Within hybrid DFT (HSE06), Sc8AsP3Te4 (R-3m) is found to have a calculated bandgap of 0.00 eV. Pb2CdSnTe4 (Cmmm) was studied in AM05, where its calculated bandgap equals 0.00 eV. Within hybrid DFT (HSE06), CuAlSTe (Ama2) is found to have a calculated bandgap of 0.68 eV. indium niobate (P2/c) (under uniaxial strain of -1.6% in the [100] direction) was studied in r2SCAN-L, where its calculated bandgap equals 3.45 eV. platinum monosulfide (P4_2/m) (applied [100]–[001] shear of +0.75%) was studied in sX-LDA, where its calculated bandgap equals 1.11 eV. Experiment gives PtS (tetragonal, B17, P42/mmc) a band gap of 0.64 eV (polycrystal, thermal gap, p-type). Within AM05, famatinite-type In3GaAs4 (I-42m) (-1.5% uniaxial strain along [001]) is found to have a calculated bandgap of 0.00 eV. When unstrained In0.75Ga0.25As (alloy, F-43m) is measured, the band gap is 0.57 eV (12 K, band-to-band photoluminescence peak). Hg2Zn2S3Te (R3m) was studied in DFT (PBEsol), where its calculated bandgap equals 0.00 eV. Within evGW@r2SCAN, Mg2Zn3S2Te3 (R3m) is found to have a calculated bandgap of 2.22 eV.